Calculated properties

Within r2SCAN meta-GGA, ordered PbZr0.5Ti0.5N2 in P4mm is found to have a cell volume per atom of 15 Å³/atom. cinnabar (HgS) in P3221 was studied in rev-vdW-DF2, where its harmonic mean of the directional hole effective masses equals 1.158 m₀. Within r2SCAN meta-GGA, Hf2InN in R-3m is found to have a formation enthalpy of -1.1 eV per atom. Within GGA-PBEsol, Ru6Al5Sn in Cmmm (fixed Ru6Al5Ge cell) is found to have an electronic DOS in a window of about ±0.4 eV centered on the Fermi energy of 0.671 states/eV per atom. CdN3 in P21/c was studied in rev-vdW-DF2, where its conduction-band effective mass equals 0.57 m₀. SrAuAs in P-6m2 (-2.4% biaxial strain in the (0001) plane) was studied in HSE06 hybrid DFT, where its electronic DOS in a window of about ±0.2 eV centered on the Fermi energy equals 0.208 states/eV per atom, its Fermi velocity averaged over the Fermi surface equals 4.398 10⁵ m/s, its strain energy per atom equals 18.73 meV atom⁻¹ and its average in-plane stress (tensile positive) equals -5.175 GPa. Within MACE-MPA-0 (machine-learned potential), CaScAg2Ge2 in P-3m1 (remark: without LO-TO splitting) is found to have a highest Γ-point phonon frequency of 205 cm^-1. Fe7Ni in Cmmm (+2.4% isotropic strain within the (001) plane) was studied in vdW-DF-C09, where its electronic DOS in a window of about ±0.2 eV centered on the Fermi energy equals 1.006 states/eV per atom, its spin polarization near the Fermi level equals 15.32 % and its largest local spin magnetic moment μ_spin equals 2.424 μ_B. Pb5Si4C3 in Pm was studied in r2SCAN meta-GGA, where its cell volume per atom equals 23 Å³/atom. Within GGA-PBEsol, BaYLiTe3 in Cmcm is found to have a polycrystalline transverse sound velocity of 1.892 km/s and a Debye temperature from elastic wave velocities of 199.6 K. Mg4PdAu2 in R-3m was studied in PET-OMat-S (machine-learned potential), where its frequency of the lowest Γ-point optical mode (negative values denote imaginary frequencies) equals 56.46 cm^-1. SrZrO3 in R-3c was studied in HSE06 hybrid DFT, where its cell volume per atom equals 14 Å³/atom. Experimentally, SrZrO3 (Pnma) has a volume of 13.79 Å³/atom (diffraction). Within r2SCAN meta-GGA, AgCuO2 in P21/c (+5.4% shear strain between [100] and [010]) is found to have an average nearest-neighbor distance ⟨dNN⟩ of 1.931 Å, a minimum first-shell coordination distance d_min of Cu of 1.850 Å and a distance from copper to the furthest atom in its first coordination sphere of 1.883 Å. Within DFT-LDA, CHI3 in P63 (8 GPa) is found to have a conduction-band effective mass of 0.43 m₀. Within r2SCAN meta-GGA, BaSrY2O5 in P-1 (+0.75% isotropic strain within the (001) plane) is found to have a strain energy per atom of 0.809 meV atom⁻¹ and an average in-plane stress (tensile positive) of 1.140 GPa. Within GGA-PBEsol, Co3Ni3Pd2 in Pmmm is found to have a net magnetic moment μ of 1.0 μB per atom. Within PET-OMat-S (machine-learned potential), TiNbCu4Al2 in P4/mmm is found to have a cell volume per atom of 14 Å³/atom. HfRu3Si4 in Pm was studied in GGA-PBEsol, where its d_avg (Ru site to first-shell neighbours) equals 2.507 Å. ordered Ag2Sn0.5Si0.5STe2 in Cm (ε_[010] = +3.6%, uniaxial) was studied in HSE06 hybrid DFT, where its computed lowest direct band-gap energy E_dir equals 1.121 eV, its strain energy per atom equals 3.567 meV atom⁻¹ and its σ_uniaxial (tensile > 0) equals 0.961 GPa. Within DFT-LDA, a two-dimensional structure of ordered PbS0.5Se0.5 (remark: doubtful) is found to have a harmonic mean of the directional hole effective masses of 0.141 m₀. TiSe3 (titanium triselenide) in Cmcm (fixed TiS3 cell) was studied in HSE06+D3(BJ), where its electronic DOS in a window of about ±0.2 eV centered on the Fermi energy equals 0.147 states/eV per atom. Within r2SCAN meta-GGA, V3Hf2Ta3C8 in P2/m is found to have an electronic DOS in a window of about ±0.4 eV centered on the Fermi energy of 0.392 states/eV per atom, a Hill shear modulus of 218.2 GPa, a modulus of elasticity (Hill average) of 527.0 GPa, a Poisson's ratio (Voigt–Reuss–Hill average) of 0.208, a polycrystalline P-wave velocity of 7.259 km/s and a polycrystalline transverse sound velocity of 4.409 km/s. TaMn2Ga in P4/mmm was studied in DFT-LDA, where its net magnetic moment μ equals 0.5 μB per atom. Au2GeSe3 in Cmc21 (-0.75% isotropic strain within the (100) plane) was studied in HSE06+D3(BJ), where its computed lowest direct band-gap energy E_dir equals 1.869 eV.